| Crystal | Space group | Case | Theory | Remark | Computed bandgap energy [eV] | experiment |
|---|---|---|---|---|---|---|
| Mg3PdCu8 intermetallic | P-4m2 | +2.25% [100]/[001] shear strain | revPBE | - | 0.00 | - |
| InAl7P8 | R3m | - | GGA-PBE | - | 1.04 | - |
| CdZnTe2 | P3m1 | -2.4% biaxial strain in the (0001) plane | GW (G0W0@PBEsol) | - | 1.28 | - |
| NaCl-type rubidium bromide | - | uniaxial strain ε = -3% along [001] | HSE06@PBE | - | 5.47 | unstrained RbBr (Fm-3m): band gap 7.7 eV (single crystal) |
| MgZnSn2O6 | Pmc21 | - | HSE06@PBE | - | 2.99 | - |
| W2MoSi6 | C222 | +1.6% biaxial strain in the (100) plane | r²SCAN | doubtful: the gap is so narrow that the bands may be crossed or inverted | 0.02 | - |
| tantalum molybdenum vanadium carbide (Ta2MoVC4) | C2/m | +2% biaxial (001) strain at constant perpendicular cell length | RPBE | - | 0.00 | - |
| AlBN2 | P-4m2 | +1.2% shear strain between [100] and [001] | HSE06 | - | 4.40 | - |
| normal spinel Mg2TiO4 | Fd-3m | - | GGA-PBE | - | 4.45 | - |
| Zn4SSe2Te | Amm2 | - | PBE+D3(BJ) | - | 0.77 | - |
| indium gallium aluminum phosphide (InGaAlP3) | P3m1 | - | GGA-PBE | - | 0.89 | - |
| gallium aluminum arsenide (Ga3AlAs4) | P3m1 | - | PBE0@PBE | - | 1.81 | Ga0.75Al0.25As (alloy, F-43m): band gap 1.81 eV (film, 300 K, direct, reflectivity) |
| thallium bismuth telluride | R-3m | - | HSE06@PBE | - | 0.72 | - |
| potassium lanthanum hafnium oxide (KLaHf2O6) | Amm2 | - | HSE06 | - | 5.09 | - |
| Cu2AuIn intermetallic | F-43m | - | PBEsol+D3(BJ) | - | 0.00 | - |
| BaSeTe | Cc | - | GGA-PBEsol | - | 0.37 | - |
| CuGaBr4 | - | sheet | HSE06 | - | 1.74 | - |
| CdZnSeS | Pmm2 | (001) plane strained biaxially by -1% | LDA (VWN) | - | 0.61 | Cd0.5Zn0.5S0.5Se0.5 (wurtzite, P63mc): band gap 2.43 eV (film, 300 K, optical transmission) |
| YScBN3 | Imm2 | - | GGA-PBEsol | - | 0.75 | - |
| Ga3AlN4 | Amm2 | at 1.5 GPa | HSE06@PBE | - | 3.60 | Ga3AlN4 (alloy, P63mc): band gap 3.95 eV (film, 106 nm, 300 K, spectroscopic ellipsometry) |
| SiZr2GeO8 | Pmm2 | - | r²SCAN | - | 2.19 | - |
| Sr2SO5 | C2/m | - | HSE06@PBE | - | 4.72 | - |
| gallium aluminum nitride (GaAlN2) | I4_1/amd | - | LAK | - | 2.82 | - |
| BaCuTeF | P4/nmm | - | GGA-PBE | - | 0.90 | band gap 2.3 eV (298 K, bulk sample) |
| PtSn4-type IrSn4 | - | (001) plane strained biaxially by -1.5% | r²SCAN | - | 0.00 | unstrained IrSn4 (I41/acd): band gap 0 eV (a metal, no gap) |
| gallium aluminum antimonide (GaAlSb2) | Cm | uniaxial strain ε = +1.5% along [010] | HSE06@PBE | - | 1.01 | - |
| PbSnSe2 | P4mm | - | r²SCAN | - | 0.28 | - |
| IGZO | R3m | (0001) plane strained biaxially by +2.4% | HSE06 | - | 2.89 | unstrained InGaZnO4 (R-3m): band gap 3.27 eV (powder, optical gap) |
| lead tin chloride (PbSnCl6) | Pmma | - | HSE06 | - | 0.00 | - |
| indium gallium aluminum oxide (In2GaAlO6) | R3 | - | GGA-PBE | - | 1.90 | - |
| Zn2SSe | P3m1 | - | PBE0@PBE | - | 3.18 | - |
| calcium magnesium antimonide (CaMg2Sb2) | P-3m1 | uniaxial strain ε = +0.5% along [11-20] | GW (G0W0@LDA) | - | 1.38 | - |